Simulation summary

Compound & Symmetry & Case & Theory & Remark & Result & measured \\
\hline
Zr$_{3}$HfC$_{4}$ & Pm-3m, no. 221 & +2% strain along [111], no Poisson relaxation & r2SCAN & - & D(E) averaged from about 0.2 eV below to about 0.2 eV above E$_{F}$ 0.107 states/eV per atom; strain energy E$_{s}$ 7.242 meV atom⁻¹; uniaxial stress σ (positive in tension) 9.084 GPa & - \\
SnSiO$_{4}$ & Cmmm, no. 65 & - & PBEsol & - & compression modulus 241 GPa & - \\
Ga$_{2}$InP$_{2}$As & Imm2, no. 44 & - & GFN1-xTB (tight binding) & without LO-TO splitting & highest-frequency Γ mode without LO–TO splitting 344 cm⁻¹ & - \\
PtTe2 & P-3m1 & - & PBE+D3(BJ) & - & volume per atom 24.1 Å³ per atom & volume = 24.43 Å³/atom (diffraction) \\
Li$_{2}$O & Fm-3m, no. 225 & - & PBE+D3 & - & conduction-band effective mass 0.52 m₀ & - \\
AlBaGeH & P3m1, no. 156 & -2.25% [0001] uniaxial strain & PBE0@PBE & - & calculated energy gap 1.61 eV & - \\
Ga$_{3}$InSe$_{4}$ & P3m1, no. 156 & lattice fixed to that of InGa$_{3}$S$_{4}$ & PBE+D3(BJ) & without LO-TO splitting & highest-frequency Γ mode without LO–TO splitting 323 cm⁻¹ & - \\
Cs3BiSbBr9 & P3m1 & -1.2% uniaxial strain along [1-100] & PBE & - & volume per atom 41.3 Å³ per atom & - \\
AlGa$_{3}$In$_{4}$N$_{8}$ & P-4, no. 81 & - & PBE0@PBE & - & calculated minimum direct energy gap 2.019 eV & - \\
BiPSeTe$_{2}$ & - & two-dimensional structure & PBE & - & ΔE$_{f}$ -0.03 eV atom⁻¹ & - \\
MoNb$_{2}$TiN$_{4}$ & P3m1, no. 156 & - & PET-MAD-S 1.6 (machine-learned potential) & - & elastic modulus C$_{44}$ 198.9 GPa; ν (Hill average) 0.209; polycrystalline longitudinal sound velocity 8.002 km/s; S-wave velocity of the polycrystalline material 4.854 km/s; Θ$_{D}$ (elastic) 732.2 K & - \\
Cu$_{2}$SrSb$_{2}$ & P-3m1, no. 164 & - & PBEsol & - & volume per atom 23.9 Å³ per atom & - \\
PbSrNa$_{2}$S$_{4}$ & I-42m, no. 121 & lattice fixed to that of Na$_{2}$SrGeS$_{4}$ & HSE06@PBE & - & calculated energy gap 2.77 eV & - \\
TaTi$_{3}$HfN$_{5}$ & R3m, no. 160 & - & r2SCAN & doubtful: it includes the strain energy of another functional's geometry & ΔE$_{f}$ -1.78 eV atom⁻¹ & - \\
Co & Fm-3m & - & r2SCAN & - & net magnetization 1.86 μB per atom & saturation moment per atom = 1.7 μB (close-packed cubic) \\
ZnPtHf$_{4}$ & C2/m, no. 12 & - & SevenNet-0 (machine-learned potential) & - & lowest ω$_{opt}$(Γ) (< 0 if imaginary) 42.21 cm⁻¹ & - \\